Simulation summary

compound & space group & case & functional & remark & result & observed \\
\hline
rhombohedral SnIn$_{2}$CdAg$_{2}$ & #160 & - & r2SCAN+rVV10 & - & magnetic moment 0.00 μB per atom & - \\
trigonal Nb$_{18}$Ti$_{5}$FeO$_{36}$ & #143 & - & r2SCAN+U & the magnetic order is undecided & largest atomic moment 3.86 μB; magnetisation 0.06 T; size of the spin polarisation at Fermi level 61 %; lead of parallel spins over the best other order 0.0 meV per magnetic atom & - \\
orthorhombic Eu (europium) & #67 & - & r²SCAN & - & elongation of the equilibrium shape 1.01; flatness of the equilibrium shape 1.06; share of the equilibrium shape on its main form of face 39 %; mean surface energy of the equilibrium shape 0.53 J/m²; formation energy of a 5 nm particle 0.181 eV per atom; sphericity of the equilibrium shape 0.95 & - \\
orthorhombic Y$_{4}$AsTe$_{3}$ & #65 & - & r²SCAN & - & density 5.96 g/cm³; energy above competing phases 18 meV/atom; cohesive energy 4.91 eV/atom; states at Fermi level 0.42 per eV per atom & - \\
Hf3TaRu4 & P4/mmm & (118) surface & r²SCAN & - & surface energy 2.59 J/m² & - \\
Ca5Ga6O14 & Cmc21 & interstitial Co & the study of a defect (r2SCAN, against HSE06's band edges) & - & defect's formation energy in mid-gap, under the growth that favours it 1.51 eV; interstitial's formation energy in mid-gap, from its element 1.51 eV & - \\
UPtSi & C2/m & - & r²SCAN & - & largest atomic moment 2.21 μB; magnetisation 0.00 T; size of the spin polarisation at Fermi level 0.00 %; lead of parallel spins over the best other order -18 meV per magnetic atom & UPtSi (alloy, Imma): ordered moment 1.3 μB (for U, 1.5 K, neutron powder diffraction) \\
tetragonal FeTe (iron(II) telluride) & #119 & - & r2SCAN+rVV10 & - & formation energy 0.09 eV per atom & - \\